Calculated properties

With BLYP, we obtain for GdAlO3 perovskite in Pnma (remark: of the electrons alone, at long wavelengths) a real part of the refractive index of 2.10 and a refractive index anisotropy (Δn) of 0.0303.

With HSE06 hybrid DFT, we obtain for SbAs in No. 160 a heat of formation of 0.01 eV atom⁻¹.

Calculations on LiYF4 in I41/a with GGA-PBEsol (remark: the highest of several in any direction) yield a LO(Γ) frequency of 570 1/cm.

With LAK, we obtain for PrPt2 in Fd-3m a cell volume per atom of 20.6 Å3/atom. In the lab, PrPt2 (Fd-3m) shows a volume of 19.09 Å³/atom (diffraction).